First-principles data

Compound, Space group, System, Method, Remark, Result, measured
Mg2RuCu, "P4/mmm, No. 123", -, PET-OMAD-S (machine-learned potential), -, formation energy 0.0 eV per atom, -
CaCdO2, "P4/nmm, No. 129", "(4,4) superlattice", GW (G0W0 from r2SCAN), -, calculated band gap 1.8 eV, "Cd0.5Ca0.5O (alloy, Fm-3m): optical gap 2.83 eV"
Cu4TiGeSe3S3, "Cm, No. 8", "(1,1) superlattice", SCAN, doubtful: it includes the strain energy of another functional's geometry, formation energy -0.6 eV per atom, -
YbPd2Pt, P4/mmm, -, r2SCAN meta-GGA, doubtful: two programs disagree under PBEsol, lattice constant a 4.077 Å; lattice constant c 3.938 Å; mean distance to the nearest neighbour 2.834 Å; mean distance from Pd to its 12 nearest neighbours 2.850 Å, -
Ru3Ir, P63/mmc, -, vdW-DF-C09, doubtful: it includes the strain energy of another functional's geometry, formation energy 0.0 eV per atom, -
L12 Ni3Mn, Pm-3m, -, r2SCAN meta-GGA, -, magnetic moment 1.4 μB per atom, "saturation moment per atom 1.1 μB (Cu3Au type, 0 K, ordered state)"
KScO2, "P63/mmc, No. 194", -, HSE06+BSE, -, binding energy of the lowest direct exciton 1.028 eV; energy of the lowest bright exciton 4.988 eV; onset of strong absorption (10 per μm) 4.872 eV; reflectance at 589 nm 10.66 %; refractive index at 589 nm 1.970, -
CoNi3Ge2, P4mm, -, PBEsol+DMFT, -, largest lasting moment of a d shell in the paramagnet 0.305 μB; largest instantaneous moment of a d shell 1.420 μB; mass enhancement of the quasiparticles 1.470, -
MgZnSbN3, Cm, 2 + 2 superlattice, TASK, -, hole mass (harmonic mean over directions) 0.619 m_e, -
CoSi, "Pmmn, No. 59", -, DFT-LDA, -, density of states within about 0.4 eV of the Fermi level 0.748 states/eV per atom; spin polarisation near the Fermi level -1.03 %; largest spin moment on one atom 0.236 μB, -
Li4CaPbP2H2, "Amm2, No. 38", "(1,1) superlattice", WC, -, calculated band gap 0.0 eV, -
Cu4Ge2Se3S3, Pmm2, 1 + 1 superlattice, r2SCAN meta-GGA, -, mean distance from S to its 4 nearest neighbours 2.286 Å, -
Fe2Pt2NiAuCu2, "P-4m2, No. 115", "(1,1) superlattice", EAM (force field), -, bulk modulus 171 GPa, -
gamma-TiAl, "P4/mmm, No. 123", -, HSE06 hybrid DFT, -, elastic constant C33 193.1 GPa; elastic constant C44 125.3 GPa; Poisson's ratio (Hill average) 0.219; longitudinal speed of sound in a polycrystal 7.787 km/s; transverse speed of sound in a polycrystal 4.672 km/s; elastic Debye temperature 610.4 K, "TiAl (γ, P4/mmm): Poisson's ratio 0.238"
Ag2BrI, -, "2D form, two monolayers stacked with a 180° twist, iodine over hollow sites", r2SCAN+D3(BJ), doubtful, ionization energy 6.3 eV, -
LaBr2I, P21/m, -, SCAN+rVV10, -, hole mass (harmonic mean over directions) 1.003 m_e, -
Pt6SnPb, "R-3m, No. 166", "(2,2) superlattice", rMS-RPBEl, doubtful: it includes the strain energy of another functional's geometry, formation energy -0.2 eV per atom, -
TiCo, "Pm-3m, No. 221", -, optB88-vdW, -, density of states within about 0.4 eV of the Fermi level 1.237 states/eV per atom; spin polarisation near the Fermi level 4.23 %; largest spin moment on one atom 0.457 μB, -
Sr2Ag2Bi2Se3S3, P-1, 2 + 2 superlattice, HSE06 hybrid DFT, -, calculated band gap 1.7 eV, -
Sc4ZrTiO2, "P-3m1, No. 164", "(2,2) superlattice", TM, -, calculated band gap 0.0 eV, -
Hf4AgHgN2, "P-3m1, No. 164", "(2,2) superlattice", HSE06 hybrid DFT, -, formation energy -1.0 eV per atom, -
NbFeNi2, P4/mmm, -, DFT-LDA, -, formation energy -0.3 eV per atom, -
CoSe, -, "2D form, parallel-stacked bilayer with Se in the hollow position", HSEsol, -, density of states within about 0.2 eV of the Fermi level 0.522 states/eV per atom, -
NiSnN2, "I-42d, No. 122", -, SevenNet-l3i5 (machine-learned potential), -, formation energy 0.4 eV per atom, -